Calculated properties

crystal; space group; case; functional; remark; ρ(300 K) [micro-ohm cm]; measured
Zr2ZnAl3; P63/mmc; -; r2SCAN; -; 29; -
Sc2SnC; R-3m, #166; -; PBEsol; -; 23; -
Pt2Cu; C2/c, #15; -; r2SCAN; -; 23; -
Hf2Zr2CN3; P4mm, #99; -; PBEsol; -; 16; -
NaGa4; I4/mmm, #139; -; r2SCAN; -; 14; -
Zr2AsP; R3m, #160; -; PBEsol; doubtful; 36; -
metallic silver; -; -; PBEsol; -; 2; resistivity 1.59 μΩ cm (bulk)
RuAl7; Fmmm, #69; -; PBEsol; -; 18; -
orthorhombic NiGe; Pnma; +3% uniaxial strain along [010], other dimensions held; PBEsol; -; 11; NiGe (Pnma): resistivity 22 μΩ cm (film, 295 K)
β-Ti3Au; Pm-3n; -; PBEsol; -; 35; -
NbTiN2; Pmc21; -; PBEsol; -; 35; -
nickel disilicide; Fm-3m, #225; -; r2SCAN; -; 12; resistivity 50 μΩ cm